monoclinic WCl4 (C2/m) by HSEsol -> spin moment of W 0.00 μB
BiMnO3 (C2/c) by HSE06+D3 -> spin moment of Mn 3.33 μB; vs observed: BiMnO3 (monoclinic perovskite, C2): ordered moment 3.2 μB (for Mn, 20 K, neutron powder diffraction)
Sm2Mn3Sb4S12 (C2/m) by SCAN (remark: 4f moments left out) -> spin moment of Mn 4.25 μB
ottemannite Sn2S3 by BLYP (remark: it relaxed far from the starting structure) -> calculated least direct gap 1.27 eV
cubic IrSb3 (Im-3), on the r2SCAN structure by DFT-HSE06 -> calculated least direct gap 0.68 eV
FeSiO3 orthopyroxene by r2SCAN, Reuss's bound, as under hydrostatic pressure -> bulk modulus 84 GPa; vs observed: bulk modulus 101 GPa (ferrosilite (orthopyroxene))
tetragonal YNi2B2C (I4/mmm) by vdW-DF3-opt2 -> isotropic shear modulus 76.2 GPa, isotropic Young's modulus 202 GPa, isotropic Poisson's ratio 0.324, elastic constant C11 289 GPa, elastic constant C12 144 GPa, elastic constant C13 146 GPa; vs observed: C11 284 GPa (300 K, time of flight), C12 143.9 GPa (77 K, ultrasonic phase method), C13 125 GPa (single crystal, 300 K, resonant ultrasound spectroscopy)
3C-SiC by PBE0 -> calculated least direct gap 6.46 eV; vs observed: smallest direct gap 6.0 eV (cubic, 300 K)
iseite (Mn2Mo3O8) by revTPSS -> calculated least direct gap 0.78 eV
rhombohedral LiSn2As2 (R-3m) by rev-vdW-DF2 -> longitudinal speed of sound 3.39 km/s, transverse speed of sound 1.88 km/s, Debye temperature 212 K
K2Mo2O7 (P-1) by revPBE (remark: it relaxed far from the starting structure) -> volume 19.0 Å³ per atom; vs observed: volume 15.79 Å³/atom (diffraction)
TbIG (Tb3Fe5O12) by r2SCAN0 (remark: 4f levels left out) -> calculated least direct gap 4.61 eV